GGA-PBE predicts that monoclinic Er4Co2InGe4 in C2/m has an average volume per atom of 20 Å3/atom.

GW (G₀W₀@PBE) gives rhombohedral sodium lanthanum disulfide (NaLaS2) in R-3m (at a pressure of 4.5 GPa) a calculated smallest valence-to-conduction band gap at the same k-point of 3.764 eV.

SCAN predicts that tetragonal K2TaVO6 in P4/mmm (remark: doubtful: it includes the strain energy of another functional's geometry) has a formation energy from the elements of -2.6 eV atom⁻¹.

r²SCAN predicts that trigonal potassium dichloroargentate(I) (KAgCl2) in P-3m1 has a formation energy from the elements of -1.4 eV atom⁻¹.

GGA-PBE predicts that antiferrodistortive strontium titanium trioxide has an average volume per atom of 12 Å3/atom. In experiments on SrTiO3 (I4/mcm), the volume is 11.84 Å³/atom (diffraction).

GGA-PBE gives monoclinic FePtGe2 in P21 (biaxial ε_∥ = +1.2%, (001) plane) a total magnetic moment per atom of 0.0 Bohr magnetons per atom.

PBE0@PBE predicts that wurtzite ZnSe in P63mc has a calculated band gap E_g of 2.9 eV. Experimentally, it has a band gap of 2.8 eV (wurtzite, 0 K, direct).

GGA-PBE gives paraelectric lithium metaniobate a calculated smallest valence-to-conduction band gap at the same k-point of 2.629 eV. In experiments on LiNbO3 (R3c), the smallest direct gap is 4.3 eV (single crystal, 298 K, direct transition).